Calculations on orthorhombic Al2 Ga2 Lu1 Ti2 (Imm2, no. 44) with OFR2 yield a volume of 17.1 Å³/atom.

With PET-OMat-S (machine-learned potential), we obtain for orthorhombic cadmium(II) telluride (Pmmn, no. 59) a volume of 39.8 Å³/atom. When CdTe (F-43m) is measured, the volume is 34.01 Å³/atom (diffraction).

With MACE-MPA-0 (machine-learned potential), we obtain for tetragonal Al2 Pt1 Ru1 (P4/mmm, no. 123) (remark: without LO-TO splitting) a highest Γ-point phonon frequency of 302 cm^-1.

Calculations on trigonal Ge1 K1 Sb1 (P3m1, no. 156) with hybrid DFT (HSE06) yield a calculated E$_g$ (direct) of 0.536 eV.

With DFT (PBEsol), we obtain for orthorhombic Pt1 Rh3 (Cmmm, no. 65) (on the lattice of PtPd3) a calculated E$_g$ of 0.00 eV.

Calculations on cubic In1 Ni1 Sb1 (F-43m, no. 216) with HSEsol yield a volume of 19.2 Å³/atom.

With SevenNet-0 (machine-learned potential), we obtain for ZrMnCoGe (F-43m) (+1.5% biaxial strain in the (001) plane) a volume of 14.3 Å³/atom.

Calculations on trigonal C1 N1 Pt2 Zr4 (P-3m1, no. 164) with hybrid DFT (HSE06) yield a density of states within about 0.2 eV of the Fermi energy of 0.576 states/eV per atom, an isotropic shear modulus μ (Hill approximation) of 70.32 GPa, a Hill-averaged Young's modulus of 187.2 GPa, a c$_{11}$ of 250.5 GPa, a c$_{12}$ of 118.5 GPa and a c$_{13}$ of 160.3 GPa.